We ran PBEsol on TiSi2O6 in C222 and found that its cell volume per atom is 15.7 Å^3/atom.
When Ge2MoPd in P21, No. 4 is calculated with r2SCAN, the calculated bandgap is 0.00 eV.
We ran PBE+D3(BJ) on CuO2Sn in P4mm, No. 99 and found that its cell volume per atom is 15.1 Å^3/atom.
We ran LAK on BiIPdPt in P3m1, No. 156 and found that its density of states within about 0.2 eV of the Fermi energy is 0.292 states/eV per atom.
We ran GW (G0W0 from PBE) on ordered In0.75Al0.25P0.5As0.5 in Pmm2, No. 25 and found that its calculated lowest direct bandgap is 0.850 eV.
We ran LDA on ordered ZnGa0.5Al1.5O4 in Cm, No. 8 ((010) biaxial strain, ε = -3%) and found that its longest Ga–X distance (X = first-shell neighbor) is 1.955 Å and its lattice strain perpendicular to the (010) planes is 3.415 %.
When C5Ge9Si2 in Pm, No. 6 is calculated with LDA, the density of states within about 0.4 eV of the Fermi energy is 0.270 states/eV per atom.
Experimentally, KNbO3 (P4mm) has a volume of 12.98 Å³/atom (diffraction). When rhombohedral potassium niobate in R3m, No. 160 is calculated with PET-OMat-S+D3(BJ) (machine-learned potential), the cell volume per atom is 13.3 Å^3/atom.
We ran PBE on Ge2SbTa in R3m, No. 160 ((0001) biaxial strain, ε = +3%) and found that its density of states within about 0.2 eV of the Fermi energy is 0.567 states/eV per atom, its mean magnitude of the group velocity on the Fermi surface is 3.321 10⁵ m/s, its strain energy is 11.98 meV per atom and its average in-plane stress (tensile positive) is 2.913 GPa.
When AlB2N3 in C2/m is calculated with HSE06@PBE, the calculated lowest direct bandgap is 4.396 eV.
In the lab, PbI2 (layered hexagonal, P-3m1) shows a highest zone-centre phonon of 94.1 cm⁻¹ (film, 300 K, Raman). When 6R-lead(II) iodide is calculated with r2SCAN+rVV10 (remark: without LO-TO splitting), the highest phonon wavenumber at q = 0 (without LO–TO splitting) is 114 cm^-1.
We ran LDA on ReS3SeTi in P3m1, No. 156 ((0001) biaxial strain, ε = -3%) and found that its magnetic moment per atom is 0.00 Bohr magnetons per atom.